Simulation summary

## Al4AsP3 [P-43m]
revPBE+D3(BJ) results
volume: 20 A^3/atom

## C2 Ge3 Si3 Sn2 [Cm, no. 8], neutral Sn-on-Ge antisite defect (SnGe) (next to 3 Si), 30-atom supercell, elemental reference states
DFT (LDA) results
E_form: 0.8 eV

## C2 Nb1 Si1 [P63mc, no. 186], neutral Nb self-interstitial (Nb(i)), 32-site supercell
DFT-PBEsol results
maximum host-atom displacement: 1.625 angstrom

## KNa3Au8 [P3m1]
PET-MAD-S 1.6 (machine-learned potential) results
Hill-averaged shear modulus GH: 25.22 GPa
VRH Young's modulus: 67.61 GPa
maximum phonon frequency at Γ (simulation cell): 182.3 cm⁻¹
energy of mixing ΔE_mix (reference states: KAu2 and NaAu2, both in space group P63/mmc): 8.268 meV atom⁻¹
Voigt-Reuss-Hill Poisson ratio ν_VRH: 0.340
polycrystalline P-wave velocity: 3.066 km s⁻¹

## scheelite-type PbWO4 [I41/a, no. 88], (001) surface plane, film 11.9 angstroms in thickness
PBE0@PBE results
calculated band gap Eg: 5.1 eV
experiment: bulk PbWO4 (I41/a): optical gap = 4.3 eV (exciton peak from polarized reflectivity)

## wurtzite CdSe, Al incorporated on the Cd sublattice (AlCd), on 1 of 18 sublattice sites
DFT-PBE results
cell length a: 4.367 angstrom
unit-cell parameter c: 7.151 angstrom
⟨dNN⟩ (dopant site, 4-fold coordination): 2.470 angstrom
change in cell volume per atom: -0.207 %

## C1 Hf1 N1 Ti1 [R3m, no. 160], neutral Ti vacancy (VTi), 28-site supercell
DFT-PBEsol results
average displacement of first-nearest-neighbor atoms away from the defect site: 0.107 angstrom
maximum host-atom displacement: 0.125 angstrom

## Zr2Rh2BiSb [R3m], Pb substituting for Bi, 1 in 4
MACE-MPA-0 (machine-learned potential) results
ΔE_sub: 0.5 eV

## Cu1 In3 Y4 [Im-3m, no. 229]
DFT-r2SCAN results
ρ_calc: 6.244 g/cm^3
⟨dNN⟩: 3.207 angstrom
cell length a: 7.406 angstrom
average distance from Cu to its 8 nearest neighbors: 3.207 angstrom
average distance from In to its 8 nearest neighbors: 3.207 angstrom

## Ta3Ge2Si4 [C2]
DFT-PBE results
near-Fermi-level density of states (DOS, window half-width ≈ 0.4 eV): 0.312 states/eV per atom

## Ge1 Ni2 Si1 [Pmm2, no. 25], (110) surface plane, film 6.9 angstroms in thickness
PET-OMat-S (machine-learned potential) results
γ_surf: 0.8 J/m^2

## Al1 B2 Fe2 [Cmmm, no. 65]
DFT-PBEsol results
remark: doubtful: the average over energy may be far from the value at the Fermi level itself, and can even change the other way
near-Fermi-level density of states (DOS, window half-width ≈ 0.4 eV): 0.464 states/eV per atom

## alpha-LiAlO2 [R-3m, no. 166], neutral H in an interstitial position (H(i)), 28-atom supercell, elemental reference states
MACE-MPA-0 (machine-learned potential) results
E_form: 2.2 eV

## Fe2 S1 Se1 [P4mm, no. 99], 2D sheet, 2-layer
rev-vdW-DF2 results
remark: doubtful
⟨dNN⟩: 2.193 angstrom
thickness excluding van der Waals radii: 7.860 angstrom
mean interlayer distance: 5.246 angstrom

## Hf1 Mo2 Si4 Ti1 [Pmm2, no. 25], Ge incorporated on the Si sublattice (GeSi) (next to 2 Hf, 3 Mo, 6 Si and 1 Ti), 12.5% Ge-doped
rVV10 results
near-Fermi-level density of states (DOS, window half-width ≈ 0.4 eV): 0.612 states/eV per atom

## Pt3 Se2 Te4 [Cm, no. 8], neutral Se vacancy (VSe) (site 2 of 2), 27-site supercell
DFT-PBE results
near-Fermi-level density of states (DOS, window half-width ≈ 0.4 eV): 0.374 states/eV per atom

## Hf2 N6 Nb3 W1 [P3m1, no. 156], Zr incorporated on the W sublattice (ZrW), on 1 of 4 sublattice sites
DFT-PBE results
cell length a: 3.020 angstrom
unit-cell parameter c: 16.76 angstrom
⟨dNN⟩ (dopant site, 6-fold coordination): 2.262 angstrom
change in cell volume per atom: 0.566 %

## wurtzite GaN, (10-10) surface plane, film 8.3 angstroms in thickness
DFT-PBEsol results
EA: 4.1 eV
experiment: electron affinity = 4.06 eV ((10-10) face, scanning tunnelling spectroscopy in vacuum)

## Pb1 Zn1 [P4/mmm, no. 123]
DFT-PBEsol results
remark: doubtful: the cell and its end members may not have kept one structure
mixing energy relative to Pb and Zn in the Fm-3m structure: 184.4 meV atom⁻¹

## Ag1 La1 Sb2 [P4/nmm, no. 129], Bi incorporated on the Sb sublattice (BiSb) (4-fold site), 6.25% Bi-doped
DFT-PBEsol results
cell length a: 4.386 angstrom
unit-cell parameter c: 10.66 angstrom
⟨dNN⟩ (dopant site, 4-fold coordination): 2.920 angstrom
change in cell volume per atom: 0.377 %

## Mo1 Se2 [P63/mmc, no. 194], ε_biaxial = -3%, strain plane (0001)
HSEsol results
calculated largest gap near EF: 1.328 eV
calculated occupied-unoccupied gap: 1.328 eV
experiment: Mo1 Se2 (P63/mmc): band gap = 1.1 eV (n-type)

## As3 B1 Ga1 In4 P3 [Cm, no. 8]
DFT-r2SCAN results
remark: doubtful
electron effective mass m*: 0.07 m0

## Fe1 Ga7 Se8 [Cm, no. 8], pair in the middle configuration
DFT-PBEsol results
remark: doubtful: it includes the strain energy of another functional's geometry
defect pairing energy (negative when pairing is favourable): 0.020 eV

## Hf3 N4 Zr1 [Pmmm, no. 47], C incorporated on the N sublattice (CN) (site 1 of 3), 25% C-doped
optB88-vdW results
near-Fermi-level density of states (DOS, window half-width ≈ 0.4 eV): 0.276 states/eV per atom